First-principles data

We ran PET-OMat-S+D3(BJ) (machine-learned potential) on SiSe₂ (silicon(IV) selenide) in #152 and found that its atomic volume is 24.5 Å3/atom. As measured, SiSe2 (Ibam) has a volume of 28.28 Å³/atom (diffraction).